Experiment gives CoSe2 (Pa-3) a band gap of 0 eV (a metal, no gap).
Q: What does r²SCANh give for cubic CoSe2?
A: The theoretical energy band gap is 0.00 eV.

In experiments on BiOCl (P4/nmm), the band gap is 3.22 eV.
Task: estimate the CAM-B3LYP result for tetragonal BiOCl (on the r2SCAN+rVV10 structure).
Answer: theoretical energy band gap 6.38 eV

Task: estimate the r²SCANh result for the barium chromium oxide Ba3Cr2O8 [R-3m].
Answer: theoretical energy band gap 1.43 eV

Experimentally, K2Hg3Sn2S8 (Aea2) has a band gap of 2.39 eV (α, orthorhombic).
Task: estimate the G₀W₀@PBE result for the potassium mercury tin sulfide K2Hg3Sn2S8 [Aea2] (on the r2SCAN+rVV10 structure).
Answer: theoretical energy band gap 2.27 eV

In the lab, RuO2 (rutile, P42/mnm) shows a band gap of 0 eV (metallic, no gap).
Q: What does r²SCAN0 give for modified-fluorite RuO2?
A: The theoretical energy band gap is 2.25 eV.

Q: What does HSEsol give for alpha-InCl?
A: The theoretical energy band gap is 2.57 eV.

Q: What does GLLB-SC give for the lead manganese oxide Pb2MnO4 [P-42_1c] (on the r2SCAN structure)?
A: The theoretical energy band gap is 1.26 eV.

In experiments on OsAs2 (Pnnm), the optical gap is 0.9 eV (298 K, diffuse reflectance).
Task: estimate the evGW0 result for omeiite (OsAs2) [Pnnm] (on the r2SCAN structure).
Answer: theoretical energy band gap 1.01 eV

Task: estimate the optB88-vdW result for CsPbI2Br [Pnma].
Answer: theoretical energy band gap 1.93 eV

In the lab, Sr2Si5N8 (Pmn21) shows an optical gap of 4.4 eV (approximate, reflection spectrum).
Q: What does DD-r²SCANH with spin-orbit coupling give for Sr2Si5N8 [Pmn21] (on the r2SCAN structure)?
A: The theoretical energy band gap is 5.35 eV.

Task: estimate the HSEsol result for antifluorite Li2Te.
Answer: theoretical energy band gap 3.06 eV

Q: What does optB88-vdW give for CsTa3O6(SeO3)2 [P-3m1]?
A: The theoretical energy band gap is 2.62 eV.

Experiment gives CaTe (Fm-3m) an optical gap of 4.1 eV.
Q: What does HSE06 hybrid DFT give for B1 CaTe?
A: The theoretical energy band gap is 2.33 eV.

Task: estimate the rev-vdW-DF2 result for Al2SiO4(OH)2 [Pnma].
Answer: theoretical energy band gap 5.34 eV

In the lab, Pb2Nb2O3(SeO3)4 (monoclinic) shows a band gap of 3.15 eV.
Task: estimate the HSE06 hybrid DFT result for Pb2Nb2O3(SeO3)4 [C2/c].
Answer: theoretical energy band gap 4.01 eV

Measurements on Cs2HgSn3Se8 (P212121) find a band gap of 1.96 eV (orthorhombic).
Task: estimate the G₀W₀@r²SCAN result for the cesium mercury tin selenide Cs2HgSn3Se8 [P2_12_12_1] (on the r2SCAN+rVV10 structure).
Answer: theoretical energy band gap 2.26 eV